We ran PBEsol on monoclinic Y2AgAuS4 in Pm (remark: doubtful: the cell and its end members may not have kept one structure) and found that its alloy formation enthalpy from the P2/m parent compounds YAgS2 and YAuS2 is 3.319 meV atom⁻¹.

When fergusonite yttrium niobate in C2/c is calculated with HSE06, the theoretical smallest valence-to-conduction band gap at the same k-point is 5.381 eV. As measured, YNbO4 (C2/c) has an optical gap of 4.4 eV (at an unstated temperature, from Tauc plots of transmittance, on a single crystal).